{"compound": "SrPtIn6", "space_group": "P4/mmm", "method": "r²SCAN", "plasma frequency ωp [eV]": 5.1, "root mean square electron velocity on the Fermi surface [×10⁶ m/s]": 0.93, "N(EF) for both spins [per eV per atom]": 0.30, "electron-phonon coupling parameter λep": 0.39, "transport electron-phonon coupling constant": 0.37, "phonon energy at 50% of the integrated transport EPC strength λtr [meV]": 9.3}
{"compound": "ScAu4", "space_group": "I4/m", "method": "PBEsol+SOC", "ωp (E ∥ a) [eV]": 4.4, "c-axis plasma frequency [eV]": 4.5}
{"compound": "SrIrGe3", "space_group": "I4mm", "method": "PBEsol+SOC", "ωp (E ∥ a) [eV]": 3.6, "c-axis plasma frequency [eV]": 4.5}
{"compound": "ScSn2YZn2", "space_group": "P6_3/mmc", "method": "PBEsol+SOC", "plasma frequency ωp [eV]": 2.7, "root mean square electron velocity on the Fermi surface [×10⁶ m/s]": 0.56, "N(EF) for both spins [per eV per atom]": 0.18, "electron-phonon coupling parameter λep": 0.12, "transport electron-phonon coupling constant": 0.13, "phonon energy at 50% of the integrated transport EPC strength λtr [meV]": 17}
{"compound": "CoGa2Al6", "space_group": "P-62m", "method": "r²SCAN", "plasma frequency ωp [eV]": 6.5, "root mean square electron velocity on the Fermi surface [×10⁶ m/s]": 0.98, "N(EF) for both spins [per eV per atom]": 0.26, "electron-phonon coupling parameter λep": 0.76, "transport electron-phonon coupling constant": 0.89, "phonon energy at 50% of the integrated transport EPC strength λtr [meV]": 7.1}
{"compound": "half-Heusler BiCuMg", "space_group": "F-43m", "method": "r²SCAN", "plasma frequency ωp [eV]": 3.3, "root mean square electron velocity on the Fermi surface [×10⁶ m/s]": 0.77, "electron–phonon coupling-weighted log-average phonon energy ħω_log [meV]": 11, "coupling-weighted RMS phonon energy [meV]": 14, "electron-phonon coupling constant λ times mean square phonon energy [meV²]": 34, "energy below which phonons contribute 50% of the EPC constant λ [meV]": 10}
{"compound": "PtSmSn", "space_group": "P-62m", "method": "r²SCAN", "plasma frequency ωp [eV]": 2.7, "root mean square electron velocity on the Fermi surface [×10⁶ m/s]": 0.46, "N(EF) for both spins [per eV per atom]": 0.29, "electron-phonon coupling parameter λep": 0.20, "transport electron-phonon coupling constant": 0.23, "phonon energy at 50% of the integrated transport EPC strength λtr [meV]": 10}
{"compound": "Al4ErNi", "space_group": "Cmcm", "method": "r²SCAN", "plasma frequency ωp [eV]": 4.5, "root mean square electron velocity on the Fermi surface [×10⁶ m/s]": 0.60, "electron–phonon coupling-weighted log-average phonon energy ħω_log [meV]": 20, "coupling-weighted RMS phonon energy [meV]": 25, "electron-phonon coupling constant λ times mean square phonon energy [meV²]": 220, "energy below which phonons contribute 50% of the EPC constant λ [meV]": 22}
{"compound": "NiAs-type rhodium monotelluride", "method": "PBEsol+SOC", "plasma frequency ωp [eV]": 5.5, "root mean square electron velocity on the Fermi surface [×10⁶ m/s]": 0.62, "electron–phonon coupling-weighted log-average phonon energy ħω_log [meV]": 11, "coupling-weighted RMS phonon energy [meV]": 13, "electron-phonon coupling constant λ times mean square phonon energy [meV²]": 120, "energy below which phonons contribute 50% of the EPC constant λ [meV]": 11}
{"compound": "CsC8", "space_group": "P6/mmm", "method": "r²SCAN", "ωp (E ∥ a) [eV]": 4.7, "c-axis plasma frequency [eV]": 0.92, "measured": "CsC8 (phase not stated): plasma energy 2 eV (single crystal, along c, approximate, effective Drude value, E parallel to c, polarized optical reflectance)"}
{"compound": "Sc3NiPd2", "space_group": "P4/mmm", "method": "r²SCAN", "plasma frequency ωp [eV]": 6.3, "root mean square electron velocity on the Fermi surface [×10⁶ m/s]": 0.65, "N(EF) for both spins [per eV per atom]": 0.61, "electron-phonon coupling parameter λep": 0.35, "transport electron-phonon coupling constant": 0.42, "phonon energy at 50% of the integrated transport EPC strength λtr [meV]": 9.7}
{"compound": "Ge7Zr10", "space_group": "P-31m", "method": "r²SCAN", "ωp (E ∥ a) [eV]": 1.8, "c-axis plasma frequency [eV]": 3.5}
{"compound": "SmAg2Si2", "space_group": "I4/mmm", "method": "r²SCAN", "ωp (E ∥ a) [eV]": 4.5, "c-axis plasma frequency [eV]": 4.1}
{"compound": "AlB2-type hafnium diboride", "method": "PBEsol+SOC", "plasma frequency ωp [eV]": 4.5, "root mean square electron velocity on the Fermi surface [×10⁶ m/s]": 0.93, "N(EF) for both spins [per eV per atom]": 0.09, "electron-phonon coupling parameter λep": 0.12, "transport electron-phonon coupling constant": 0.13, "phonon energy at 50% of the integrated transport EPC strength λtr [meV]": 26}
{"compound": "As2PdU", "space_group": "P4/nmm", "method": "PBEsol", "ωp for majority-spin electrons [eV]": 1.3, "majority-spin electronic density of states N_↑(EF) [per eV per atom]": 1.11, "λep for majority-spin carriers": 0.22, "transport e-ph coupling strength of majority-spin electrons": 0.24, "ħω_p (minority spin) [eV]": 2.5, "N(EF) for minority spin [per eV per atom]": 0.20}
{"compound": "InRh4Sc3", "space_group": "R-3m", "method": "r²SCAN", "plasma frequency ωp [eV]": 2.1, "root mean square electron velocity on the Fermi surface [×10⁶ m/s]": 0.39, "N(EF) for both spins [per eV per atom]": 0.18, "electron-phonon coupling parameter λep": 0.07, "transport electron-phonon coupling constant": 0.07, "phonon energy at 50% of the integrated transport EPC strength λtr [meV]": 18}
{"compound": "AlGa2Ni2", "space_group": "P-3m1", "method": "r²SCAN", "plasma frequency ωp [eV]": 5.6, "root mean square electron velocity on the Fermi surface [×10⁶ m/s]": 0.80, "N(EF) for both spins [per eV per atom]": 0.25, "electron-phonon coupling parameter λep": 0.17, "transport electron-phonon coupling constant": 0.17, "phonon energy at 50% of the integrated transport EPC strength λtr [meV]": 22}
{"compound": "Zr2Ir", "space_group": "I4/mcm", "method": "PBEsol+SOC", "plasma frequency ωp [eV]": 3.1, "root mean square electron velocity on the Fermi surface [×10⁶ m/s]": 0.23, "N(EF) for both spins [per eV per atom]": 1.34, "electron-phonon coupling parameter λep": 1.64, "transport electron-phonon coupling constant": 1.64, "phonon energy at 50% of the integrated transport EPC strength λtr [meV]": 9.9, "measured": "electron–phonon coupling constant 0.83 (tetragonal CuAl2 type, by McMillan's formula, specific heat and Tc)"}
{"compound": "HoZn3", "space_group": "Pnma", "method": "r²SCAN", "plasma frequency ωp [eV]": 3.8, "root mean square electron velocity on the Fermi surface [×10⁶ m/s]": 0.50, "N(EF) for both spins [per eV per atom]": 0.40, "electron-phonon coupling parameter λep": 0.42, "transport electron-phonon coupling constant": 0.43, "phonon energy at 50% of the integrated transport EPC strength λtr [meV]": 11}
{"compound": "Fe2CoAl", "space_group": "F-43m", "method": "PBEsol", "ωp for majority-spin electrons [eV]": 3.1, "majority-spin electronic density of states N_↑(EF) [per eV per atom]": 0.19, "λep for majority-spin carriers": 0.13, "transport e-ph coupling strength of majority-spin electrons": 0.13, "ħω_p (minority spin) [eV]": 2.1, "N(EF) for minority spin [per eV per atom]": 0.49}
{"compound": "MoB3 (molybdenum triboride)", "space_group": "R-3m", "method": "r²SCAN", "ωp (E ∥ a) [eV]": 3.0, "c-axis plasma frequency [eV]": 3.1}
{"compound": "TiSb2 (titanium diantimonide)", "space_group": "I4/mcm", "method": "r²SCAN", "ωp (E ∥ a) [eV]": 1.5, "c-axis plasma frequency [eV]": 1.7}
{"compound": "AuGa2LaPt", "space_group": "P4/nmm", "method": "r²SCAN", "plasma frequency ωp [eV]": 4.6, "root mean square electron velocity on the Fermi surface [×10⁶ m/s]": 0.56, "N(EF) for both spins [per eV per atom]": 0.51, "electron-phonon coupling parameter λep": 0.70, "transport electron-phonon coupling constant": 0.73, "phonon energy at 50% of the integrated transport EPC strength λtr [meV]": 7.4}
{"compound": "ZrTa2N", "space_group": "P4/nmm", "method": "r²SCAN", "plasma frequency ωp [eV]": 4.6, "root mean square electron velocity on the Fermi surface [×10⁶ m/s]": 0.45, "electron–phonon coupling-weighted log-average phonon energy ħω_log [meV]": 16, "coupling-weighted RMS phonon energy [meV]": 24, "electron-phonon coupling constant λ times mean square phonon energy [meV²]": 320, "energy below which phonons contribute 50% of the EPC constant λ [meV]": 15}